First-principles data

rutile iron(II) fluoride in No. 136 | vdW-DF3-opt2 | spin moment per Fe atom 3.29 μB [experiment: ordered moment 3.93 μB (rutile, single crystal, for Fe, high-energy nonresonant magnetic x-ray diffraction)]
antifluorite potassium selenide in No. 225 | vdW-DF-cx | V/N 37 Å3/atom [experiment: volume 37.69 Å³/atom (diffraction)]